Simulation summary

[r²SCAN+rVV10] cubic ordered Pt3Al0.5Ga0.5 (space group Fm-3m, #225), 1 + 1 superlattice (remark: doubtful: it includes the strain energy of another functional's geometry): ΔEf = -0.6 eV atom⁻¹
[HSE06+D3(BJ)] Ni3GaTe2, sheet (remark: doubtful: it includes the strain energy of another functional's geometry): ΔEf = -0.2 eV atom⁻¹
[r2SCAN] tetragonal In2AlPBi2 (space group I-4m2, #119): ΔEf = -0.1 eV atom⁻¹
[PBEsol] hexagonal BaSrAu2As2 (space group P-6m2, #187), 2 + 2 superlattice: ΔEf = -0.9 eV atom⁻¹
[PET-OMat-S (machine-learned potential)] Mn2Ga2Se5, two-dimensional crystal (remark: not the ground state; doubtful: it includes the strain energy of another functional's geometry): ΔEf = -0.5 eV atom⁻¹
[PBEsol] orthorhombic NbMoW6 (space group Pmmm, #47), 1 + 1 superlattice: ΔEf = 0.0 eV atom⁻¹
[mBEEF] orthorhombic Ag2BiSb (space group Pmma, #51), 1 + 1 superlattice (remark: doubtful: it includes the strain energy of another functional's geometry): ΔEf = 0.1 eV atom⁻¹
[BEEF-vdW] trigonal PdPt2NiSiGe (space group P3m1, #156), 2 + 2 superlattice (remark: doubtful: it includes the strain energy of another functional's geometry): ΔEf = -0.4 eV atom⁻¹
[PET-MAD-S 1.6 (machine-learned potential)] CdBr2, sheet (remark: doubtful: it includes the strain energy of another functional's geometry): ΔEf = -1.2 eV atom⁻¹
[PBEsol] monoclinic ordered Zr2Se0.5S0.5 (space group C2/m, #12): ΔEf = -1.0 eV atom⁻¹
[MS-B86bl] monoclinic Rb4CuAgP2 (space group C2/m, #12), 1 + 1 superlattice (remark: doubtful: it includes the strain energy of another functional's geometry): ΔEf = -0.3 eV atom⁻¹
[rSCAN] 2H-TaS2 (space group P6_3/mmc, #194) (remark: doubtful: it includes the strain energy of another functional's geometry): ΔEf = -1.2 eV atom⁻¹ [lab value: formation enthalpy -354 kJ/mol (powder, Kubaschewski's thermochemical tables)]
[PET-OMat-S (machine-learned potential)] tetragonal CuRuAl2 (space group P4/mmm, #123), 2 + 2 superlattice: ΔEf = -0.5 eV atom⁻¹
[PBEsol] tetragonal CrFeCoRu (space group I-4m2, #119), 3 + 3 superlattice (remark: doubtful): ΔEf = 0.1 eV atom⁻¹
[PBEsol] chalcopyrite ZnSnAs2 (space group I-42d): ΔEf = -0.1 eV atom⁻¹ [lab value: formation enthalpy -58.6 kJ/mol, or -0.152 eV/atom]
[MACE-MPA-0 (machine-learned potential)] hexagonal Zr6MnInBi (space group P-6, #174): ΔEf = -0.3 eV atom⁻¹
[SevenNet-l3i5 (machine-learned potential)] CrFeNi8 (space group P4/n), 2 + 2 superlattice: ΔEf = -0.1 eV atom⁻¹
[PBEsol] Rb2CuAuC4 (space group P4/mmm), 1 + 1 superlattice: ΔEf = 0.3 eV atom⁻¹
[r2SCAN] monoclinic Y4CdAuZn2 (space group P2/m, #10), 2 + 2 superlattice: ΔEf = -0.5 eV atom⁻¹
[AM05] Ta2Zn3Pt3 (space group Pmc21), 2 + 2 superlattice (remark: doubtful: it includes the strain energy of another functional's geometry): ΔEf = -0.3 eV atom⁻¹
[SevenNet-l3i5 (machine-learned potential)] monoclinic Al2Ga2Se3STe2 (space group Cm, #8), 1 + 1 superlattice: ΔEf = -0.7 eV atom⁻¹
[r2SCAN] orthorhombic Cu10InPb (space group Pmmm, #47): ΔEf = 0.1 eV atom⁻¹
[LAK] orthorhombic Cu2As2SeS (space group Pmc2_1, #26), 1 + 1 superlattice (remark: doubtful: it includes the strain energy of another functional's geometry): ΔEf = -0.2 eV atom⁻¹
[WC] cubic Ti2FeRh (space group Fm-3m, #225): ΔEf = -0.6 eV atom⁻¹
[LDA] trigonal Ag2AlGaS4 (space group P3m1, #156), 2 + 2 superlattice (remark: doubtful: it includes the strain energy of another functional's geometry): ΔEf = -0.7 eV atom⁻¹
[PBEsol] monoclinic HfZrB (space group P2/c, #13), 2 + 2 superlattice: ΔEf = -0.5 eV atom⁻¹
[r²SCAN+rVV10] orthorhombic ZrCoGe (space group Pnma, #62): ΔEf = -0.7 eV atom⁻¹
[PET-OMAD-S (machine-learned potential)] orthorhombic InAu2Bi (space group Amm2, #38): ΔEf = -0.1 eV atom⁻¹
[revTPSS] monoclinic LaBrClI (space group Pm, #6), 3 + 3 superlattice (remark: doubtful: it includes the strain energy of another functional's geometry): ΔEf = -2.1 eV atom⁻¹
[PET-OMat-S (machine-learned potential)] tetragonal Cr2Fe4CoRu (space group P-4m2, #115), 1 + 1 superlattice: ΔEf = 0.1 eV atom⁻¹
[PBEsol] hexagonal SrAuSi (space group P-6m2, #187): ΔEf = -0.7 eV atom⁻¹
[r²SCAN+rVV10] cubic ordered Pd3Al0.5In0.5 (space group Fm-3m, #225), 1 + 1 superlattice (remark: doubtful: it includes the strain energy of another functional's geometry): ΔEf = -0.5 eV atom⁻¹